DFT results

With DSH, we obtain for K2NiF4-type Sr2TiO4 (under +2.25% shear between [001] and [110]) a calculated band gap of 4.69 eV. Experiment gives unstrained Sr2TiO4 (I4/mmm) a band gap of 3.25 eV (powder, photoelectrochemical photocurrent spectrum).
Calculations on NaBO2 [No. 36] (uniaxial [010] strain of +3%, laterally clamped) with DD-RSH-CAM yield a calculated band gap of 9.39 eV.
Calculations on the Al-Cu compound AlCu [No. 63] (lattice fixed to that of SnCu) with mBEEF yield a calculated band gap of 0.00 eV. Experiment gives unstrained AlCu (body-centered orthorhombic) a band gap of 0 eV (metallic, no gap).
With HSE, we obtain for TiNbGa2 [P4/mmm] a calculated band gap of 0.00 eV.
Calculations on ordered GaP0.8Sb0.2 [No. 119] (lattice fixed to that of Ga5As4Sb) with HSE yield a calculated band gap of 0.96 eV.
With HISS, we obtain for VAg [P4/nmm] (on the lattice of TiAg) a calculated band gap of 0.00 eV.
With HSE06+D3, we obtain for O1-NiO2 [No. 164] (under +2.4% shear between [1-100] and [0001]) a calculated band gap of 2.64 eV.
Calculations on the Sc-Co-Au compound Sc3CoAu2 [No. 123] (lattice fixed to that of Sc3CoPd2) with PBEsol+DMFT yield a calculated band gap of 0.00 eV.
With GGA-PBEsol, we obtain for ordered Sn0.25Si0.75O2 [No. 1] a calculated band gap of 3.88 eV.
Calculations on BiSeI [No. 12] with HSE06+D3(BJ) yield a calculated band gap of 1.77 eV. When BiSeI (Pnma) is measured, the band gap is 1.3 eV (experimental value quoted from Springer Materials).
With GGA-PBEsol, we obtain for the gadolinium gold fluoride GdAuF6 [No. 148] (remark: doubtful: the cells may be in different spin or electronic states, so their differences needn't come from the stated change) a calculated band gap of 0.43 eV.
Calculations on AgInSO5 [No. 15] with r²SCAN+D3(BJ)-ATM yield a calculated band gap of 2.17 eV.